Calculated properties

According to SG4, RhLiCs$_2$F$_6$ [Fm-3m] has a V/N of 15.6 Å³/atom.

At the optB86b-vdW level, Sr4IrAg3 [R-3m] (remark: doubtful: it includes the strain energy of another functional's geometry) shows a ΔE$_f$ of -0.24 eV per atom.

At the HISS level, In$_4$AuAg [Pmma] shows a calculated bandgap energy of 0.00 eV.

At the GGA-PBEsol level, LiPt$_2$Mn [Fm-3m] (remark: not the ground state) shows a bulk elastic modulus of 156 GPa.

At the r2SCAN meta-GGA level, TaNi$_2$ScO$_6$ [R3] shows a θ$_D$ from elastic constants of 524.5 K.

At the r2SCAN meta-GGA level, MoNb$_7$ [P4/mmm] ((110) biaxial strain, ε = +1.5%) (remark: doubtful) shows an energy relative to the unstrained structure of 3.981 meV per atom.

At the r2SCAN meta-GGA level, RhSc$_2$Lu$_4$O$_{12}$ [P1] (remark: doubtful) shows a harmonic mean of the directional hole effective masses of 1.964 m₀.

According to r2SCAN0, Pb3Te2Br2 [C2/m] has a calculated minimum direct energy gap of 2.434 eV and a median optical transition energy E$_{med}$ of 4.448 eV.

According to r2SCAN meta-GGA, AlCo$_2$Ta$_2$P [I-42d] has a ΔE$_f$ of -0.53 eV per atom.

At the DFT-LDA level, SnZnSCl$_2$ [Cmcm] (+1.6% uniaxial deformation along [001], cell otherwise fixed) shows a calculated minimum direct energy gap of 2.405 eV.

According to CHGNet 0.3.0 (machine-learned potential), Tl3SeO4F [I4/mcm] has a V/N of 20.2 Å³/atom.

According to GGA-PBEsol, AuSbS [C2/m] has a density of electronic states g(E) within roughly 0.2 eV on either side of the Fermi level of 0.263 states/eV per atom.

At the HSE06+D3(BJ) level, C$_9$H$_3$BCl$_4$F$_2$N$_2$ [P-1] (pressurized to 1.5 GPa) shows an electron band mass of 2.27 m₀.

According to PET-OMat-S (machine-learned potential), Cd$_6$Sn$_2$Se$_6$TeS [Imm2] has a ΔE$_f$ of -0.43 eV per atom.

At the r2SCAN meta-GGA level, Ga2AlN2P [P3m1] (at 15 GPa) shows a relative volume variation of -8.661 %.

At the rev-vdW-DF2 level, ReMoNb$_2$Se$_8$ [P3m1] ((0001)-plane biaxial strain: -3%, cell clamped out of plane) shows a calculated bandgap energy of 0.00 eV.

According to r2SCAN meta-GGA, ST12 germanium ((001) biaxial strain, ε = +0.5%) has a calculated minimum direct energy gap of 0.679 eV.

According to GGA-PBEsol, C15 Rh$_2$Eu ((001) biaxial strain, ε = -3.6%) has a density of electronic states g(E) within roughly 0.2 eV on either side of the Fermi level of 2.578 states/eV per atom, a spin polarization near E$_F$ of 76.06 %, a maximum site-projected spin moment of 6.605 Bohr magnetons, an energy relative to the unstrained structure of 29.85 meV per atom and a mean biaxial stress (tension positive) of -7.943 GPa.

At the r2SCAN+rVV10 level, C$_3$H$_6$CrN$_2$O$_6$ [P2$_1$/m] shows a V/N of 9.9 Å³/atom.

At the GGA-PBEsol level, Zn3GeS4 [Pmm2] shows a harmonic mean of the directional hole effective masses of 0.794 m₀.

At the r2SCAN+D3(BJ) level, C4H6Cl10Ge4 [P-1] shows a V/N of 19.4 Å³/atom.

At the r2SCAN meta-GGA level, B2 lanthanum phosphide shows a ΔE$_f$ of -1.41 eV per atom. Measurements on LaP (NaCl type, Fm-3m) find a formation enthalpy of -72.2 kcal/mol.

According to rSCAN, WC [P4/nmm] has a V/N of 10.4 Å³/atom. In experiments on WC (P-6m2), the volume is 10.38 Å³/atom (300 K, diffraction).

At the HSE06 hybrid DFT level, TaAu [P4/mmm] shows a bulk elastic modulus of 210 GPa.

According to PET-OMat-S (machine-learned potential), MnLuLi$_2$Se$_4$ [P2/m] has a V/N of 20.7 Å³/atom.

According to r2SCAN meta-GGA, GaCoFeZr [F-43m] has a Voigt–Reuss–Hill shear modulus of 110.5 GPa, a Hill Young's modulus E$_H$ of 277.1 GPa, an elastic tensor component C$_{11}$ of 330.1 GPa, an elastic tensor component C$_{12}$ of 116.4 GPa, an elastic tensor component C$_{44}$ of 113.1 GPa and a Poisson's ratio (Hill) of 0.254.

According to HSE06 hybrid DFT, MnN$_2$Se$_2$ [P-3m1] ((0001) biaxial strain, ε = -1.5%) has a density of electronic states g(E) within roughly 0.2 eV on either side of the Fermi level of 0.116 states/eV per atom, a spin polarization near E$_F$ of 99.51 % and a maximum site-projected spin moment of 3.646 Bohr magnetons.

According to GGA-PBEsol, NaKRbP [P6$_3$mc] has an electron band mass of 0.12 m₀.

At the WC level, Al$_3$NiPt$_2$ [P-4m2] (pressurized to 12 GPa) shows a calculated bandgap energy of 0.00 eV.

According to optPBE-vdW, Mo$_8$Ta [I4/mmm] ((100) biaxial strain, ε = +0.5%) has a V/N of 16.3 Å³/atom.

At the HSE06 hybrid DFT level, SbIn$_3$S$_4$Te$_2$ [Cm] shows an electron band mass of 0.79 m₀.

At the HSE06 hybrid DFT level, In2W3O12 [Pbcn] (-1.5% biaxial strain in the (001) plane) shows a largest O–ligand distance in the first coordination shell of 1.769 Å and an ε$_{zz}$ (z normal to the (001) plane) of 1.006 %.